- monoclinic HfTiTa2Si8 (Pm, No. 6), -1.2% (001) biaxial strain: revPBE density of states within about 0.4 eV of the Fermi energy 0.401 states/eV per atom
- trigonal CdZnO2 (P3m1, No. 156), same cell size and shape as MgZnO2: r2SCAN+rVV10 lowest q = 0 optical phonon frequency ν_opt (minus sign if imaginary) -25.18 1/cm
- Cu3Au-type Nb3Si: r²SCAN (remark: doubtful) density of states within about 0.2 eV of the Fermi energy 0.878 states/eV per atom
- orthorhombic HfTi3O8 (C222, No. 21), +1.5% (100) biaxial strain: GFN1-xTB (tight binding) E_strained − E_unstrained 2.700 meV per atom, mean in-plane stress σ_∥ (positive = tensile) 2.707 GPa
- geikielite (MgTiO3) (R-3, No. 148): PET-OMat-S (machine-learned potential) elastic modulus C44 73.79 GPa, ν_H 0.277, longitudinal sound velocity v_l (polycrystalline) 8.452 km s⁻¹, shear sound speed (polycrystalline) 4.693 km s⁻¹, Debye temperature derived from elastic moduli 709.5 K [measured: longitudinal speed of sound = 8.38 km/s (ilmenite structure, polycrystal), transverse speed of sound = 4.49 km/s (ilmenite structure, polycrystal), Debye temperature = 687 K (from elastic constants, from the density and sound velocities measured by Liebermann)]
- trigonal Zn2SeTe (P3m1, No. 156): MACE-MPA-0 (machine-learned potential) volume per atom 26.7 A^3/atom
- alpha-quartz SiO2 (P3221, No. 154), +0.5% (0001) biaxial strain: PET-OMat-S (machine-learned potential) volume per atom 13.4 A^3/atom [measured: unstrained SiO2 (P3221): volume = 13.03 Å³/atom (diffraction)]
- orthorhombic HfF2I2 (Cmmm, No. 65), P = 1 GPa: PBE+D3(BJ) (remark: doubtful) average electron effective mass 1.13 m₀
- monoclinic TaNbO5 (Pm, No. 6), (001) in-plane biaxial strain of +2%, no out-of-plane cell relaxation: GGA-PBEsol (remark: doubtful) average electron effective mass 0.45 m₀
- rhombohedral BaMgSe2 (R-3m, No. 166): GGA-PBEsol calculated smallest valence-to-conduction band gap at the same k-point 1.917 eV
- orthorhombic InGaAsBi (Pmm2, No. 25), -2.4% (100) biaxial strain: GGA-PBE maximum first-shell As–neighbour separation r_max 2.671 Å, strain perpendicular to the (100) plane 1.996 %
- cubic Mo4GaSe8 (F-43m, No. 216): PBE+rVV10L (remark: doubtful) density of states within about 0.4 eV of the Fermi energy 0.370 states/eV per atom, near-E_F spin polarization -29.21 %